Simulation summary

r²SCAN+D3(BJ) run on I₃Y₂ (C2/m, monoclinic), Zr-for-Y substitution (Zr(Y)) (9-fold site), 1 in 12 finished: calculated widest DOS gap near the Fermi level EF = 0.700 eV, calculated gap between the highest occupied and lowest unoccupied levels = 0.700 eV
DFT-r2SCAN run on Rb2Sr4Bi2O9F (P1), close pair finished: calculated widest DOS gap near the Fermi level EF = 1.216 eV, calculated gap between the highest occupied and lowest unoccupied levels = 1.216 eV
DFT (LDA) run on AuPO4 (C2/c), Se substituting for O (site 2 of 2), 6.25% Se finished: calculated widest DOS gap near the Fermi level EF = 1.973 eV, calculated gap between the highest occupied and lowest unoccupied levels = 0.863 eV
r²SCAN+rVV10 run on CsNa₂RbS₂ (P4mm, tetragonal) finished: calculated widest DOS gap near the Fermi level EF = 2.975 eV, calculated gap between the highest occupied and lowest unoccupied levels = 2.975 eV
DFT-HSE06 run on CaO₃Sn (R-3, rhombohedral), Bi-for-Ca substitution (Bi(Ca)), 1 in 8 finished: calculated widest DOS gap near the Fermi level EF = 3.826 eV, calculated gap between the highest occupied and lowest unoccupied levels = 0.000 eV; vs lab value: undoped CaO3Sn (R-3): band gap 4.4 eV (powder, optical absorption)
DFT-HSE06 run on Cl₈NSc₅ (C2/m, monoclinic), neutral Sc vacancy defect (Vac(Sc)) (12-fold site), 28-atom cell (remark: doubtful: a hybrid seldom loses a moment, so this one has probably kept a false state from its start) finished: calculated widest DOS gap near the Fermi level EF = 3.354 eV, calculated gap between the highest occupied and lowest unoccupied levels = 0.000 eV, net spin magnetization integrated over the cell = 0.000 μ_B, largest atomic spin magnetic moment = 0.000 μ_B
DFT-HSE06 run on As₃Be₂PSn₂ (C2, monoclinic), Pb-for-Sn substitution (Pb(Sn)), 6.25% Pb finished: calculated widest DOS gap near the Fermi level EF = 1.240 eV, calculated gap between the highest occupied and lowest unoccupied levels = 1.240 eV
r²SCANh run on Ca2FePbO6 (P21/c) (remark: not the ground state) finished: calculated widest DOS gap near the Fermi level EF = 1.197 eV, calculated gap between the highest occupied and lowest unoccupied levels = 1.197 eV, largest atomic spin magnetic moment = 3.488 μ_B
DFT-r2SCAN run on Al₂Ga₃In₃N₈ (C222, orthorhombic), B-for-Al substitution (B(Al)), 25% B finished: calculated widest DOS gap near the Fermi level EF = 1.375 eV, calculated gap between the highest occupied and lowest unoccupied levels = 1.375 eV
HISS run on CdC2O4 (P21/c), P substituting for C, 1 in 8 (remark: doubtful) finished: calculated widest DOS gap near the Fermi level EF = 2.910 eV
DFT-r2SCAN run on Ga₄N₃P (I-42m, tetragonal), C-for-N substitution (C(N)) (site 2 of 2), 16.7% C (remark: doubtful: the cells may be in different spin or electronic states, so their differences needn't come from the stated change) finished: calculated widest DOS gap near the Fermi level EF = 0.335 eV
DFT-HSE06 run on CoNbO₆Sr₂ (Fm-3m, cubic), Rb-for-Sr substitution (Rb(Sr)), 1 in 8 (remark: doubtful: the cells may be in different spin or electronic states, so their differences needn't come from the stated change) finished: calculated widest DOS gap near the Fermi level EF = 0.801 eV, calculated gap between the highest occupied and lowest unoccupied levels = 0.000 eV, net spin magnetization integrated over the cell = 7 μ_B